| formula | space group | case | theory | remark | result | measured |
|---|---|---|---|---|---|---|
| Al₃BN₄ | P3m1 | at 2 GPa | LDA | - | change in volume -0.846 % | - |
| Ga₃AlO₆ | R3 | - | PBEsol | - | density 5.845 g/cm³; mean distance to the nearest neighbour 1.909 Å; lattice constant a 4.949 Å; lattice constant c 13.34 Å; mean distance from the Ga site to its 6 nearest neighbours 2.005 Å | - |
| SnSi₆C₇ | R3m | - | PBE | - | computed band gap 0.71 eV | - |
| Ga₅P₃As₂ | I4̄m2 | - | PBEsol | - | formation energy -0.36 eV per atom | - |
| Mg2Cd2Se3Te | P3m1 | +3.6% biaxial strain in the (0001) plane | PBE | - | strain normal to the (0001) plane -3.013 % | - |
| Cd2ZnTe3 | P3m1 | P3m1 order with 17% unlike pairs | r2SCAN | doubtful: it includes the strain energy of another functional's geometry | energy relative to the P3m1 order with 33% unlike pairs 0.032 meV/atom | - |
| MgPbSSe | R3m | -2.4% (112̄0) biaxial strain | LDA | - | hole mass (harmonic mean over directions) 0.248 m_e; energy relative to the unstrained cell 10.12 meV/atom; mean in-plane stress, positive in tension -3.080 GPa | - |
| Ti2TaNbCo8 | R3m | +1.5% uniaxial strain along [11-20] | PBEsol | - | lattice constant c 22.75 Å; density 9.681 g/cm³; mean distance to the nearest neighbour 2.429 Å; shortest distance from Co to its first shell of neighbours 2.309 Å; longest distance from Co to its first shell of neighbours 2.826 Å; mean transverse strain -0.393 % | - |
| theta-Al2O3 | C2/m | +1.5% shear strain between [010] and [100] | rigid-ion Morse (force field) | - | energy relative to the unstrained cell 0.775 meV/atom; shear stress 1.853 GPa | - |
| CdSiN₂ | R3m | at 8 GPa | PBE | without LO-TO splitting | highest zone-center phonon 1091 cm⁻¹ | - |
| Hf₂Au | I4/mmm | using the Hf₂Cu cell parameters | r2SCAN | - | density of states within about 0.2 eV of the Fermi level 0.318 states/eV per atom; mean Fermi velocity 5.468 10⁵ m/s | - |
| WMoP₂Cl₂ | P6̄m2 | - | LDA | - | density of states within about 0.2 eV of the Fermi level 0.688 states/eV per atom | - |
| Ru₄Ge₃Si | R3 | - | PBE | - | lowest optical phonon at the zone centre (negative if imaginary) 122.7 cm⁻¹ | - |
| Si5C3Ge2 | I-4m2 | +3.6% uniaxial strain along [001] | PET-MAD-S 1.6 (machine-learned potential) | - | volume 13.9 Å³ per atom | - |
| FeCoNi | Imm2 | - | PBEsol | - | magnetic moment 1.59 μB per atom | Fe0.333Co0.333Ni0.333 (alloy, Fm-3m): saturation moment per atom 1.702 μB (5 K, SQUID magnetometry) |
| Ti₂NiCu | P2₁/m | - | EAM (force field) | - | shear modulus (Hill average) 36.54 GPa; Young's modulus (Hill average) 99.00 GPa | Ti2NiCu (amorphous): Young's modulus 93 GPa |
| BaFCl | P4/nmm | using the BaFBr cell parameters | PBE | - | static dielectric constant 15.0 | - |
| YBiAl₂O₆ | R32 | - | PBE | - | density 6.927 g/cm³; mean distance to the nearest neighbour 1.999 Å; lattice constant a 5.363 Å; lattice constant c 12.93 Å; mean distance from the Y site to its 12 nearest neighbours 2.678 Å | - |
| NbMo3Se8 | P-6m2 | on the lattice of NbMo3S8 | rev-vdW-DF2 | doubtful | density of states within about 0.4 eV of the Fermi level 0.237 states/eV per atom | - |
| Ge₅Sn₇ | Cm | - | LDA | doubtful: it includes the strain energy of another functional's geometry | formation energy 0.07 eV per atom | - |
| HfNBr | Pmmn | at 2 GPa | optB88-vdW | - | computed smallest direct gap 2.308 eV | - |
| α-Ta₂C | P3̄m1 | - | PBE | doubtful | mean Fermi velocity 4.187 10⁵ m/s | - |
| B1 CrN | - | - | HSE06 | not the ground state | largest spin moment on one atom 2.891 μB | ordered moment 2.4 μB (for Cr, in the orthorhombic phase below the Néel point, by neutron diffraction) |
| rock-salt TiN | Fm3̄m | - | revTPSS | - | density of states within about 0.2 eV of the Fermi level 0.409 states/eV per atom; mean Fermi velocity 7.236 10⁵ m/s | - |